Computed values

Task: estimate the r2SCAN result for CaScTl in P63/mmc.
Answer: mean atomic volume 26.4 A^3/atom

Q: What does r2SCAN give for InGeO3 in C2/m?
A: The mean atomic volume is 13.3 A^3/atom.

Q: What does r2SCAN+U give for CsO3 (cesium ozonide) in P2_1/c?
A: The mean atomic volume is 20.4 A^3/atom.

Q: What does r2SCAN+rVV10 give for Au3PTe4 in Pmn21?
A: The mean atomic volume is 28.8 A^3/atom.

Task: estimate the HSE06 result for Mg2PN3 in Cmc2_1.
Answer: mean atomic volume 10.8 A^3/atom
Experimentally, it has a volume of 10.87 Å³/atom (diffraction).

Task: estimate the r2SCAN result for Hf2Zr2O in P-3m1.
Answer: mean atomic volume 18.7 A^3/atom

Q: What does r2SCAN give for ReSr3N4 in Fmm2?
A: The mean atomic volume is 17.2 A^3/atom.

Q: What does r2SCAN0 give for Pt3Ba4O9 in P1?
A: The mean atomic volume is 15.6 A^3/atom.